Computed values

Formula; Symmetry; System; Theory; Mean atomic volume [Å3/atom]; observed
Pb5C4Ge; R3m; -; DFT (LDA); 19.7; -
PtMg2; No. 180; biaxial ε∥ = +2%, (10-10) plane; DFT (r2SCAN); 19.2; -
InAlN2; Pmc21; +2.4% biaxial strain in the (001) plane; DFT (LDA); 12.9; -
ordered Ta0.5Nb0.5P; No. 156; -; DFT-PBE; 19.6; -
ErTiFe8Co3; Imm2; -; DFT-PBE; 12.8; -
ordered Ge0.75Si0.25O2; No. 10; biaxial ε∥ = -1%, (100) plane; DFT (r2SCAN); 8.9; -
ordered W0.5Mo0.5N; No. 25; -; DFT-PBE; 10.3; -
FeNiO3; No. 155; -; revPBE; 9.8; -
NiRu2; No. 12; -; MACE-MPA-0 (machine-learned potential); 13.0; -
Mg2VO4; Fd-3m; no spin; DFT-PBEsol; 10.4; -
rock-salt TiN; Fm-3m; at 3 GPa; MEAM (force field); 9.4; TiN (Fm-3m) at ambient pressure: volume = 9.49 Å³/atom (diffraction)
Cd3Na; No. 221; -; AM05; 21.9; -
CdBaAsF; No. 129; -; DFT (LDA); 21.8; -
PbCsBrCl2 perovskite; No. 123; biaxial ε∥ = -1%, (100) plane; DFT-PBEsol; 36.3; -
Ti3TaSi4; No. 47; -; optB86b-vdW; 14.8; -
Ge7Si3; R3m; at 2 GPa; DFT-PBE; 22.1; -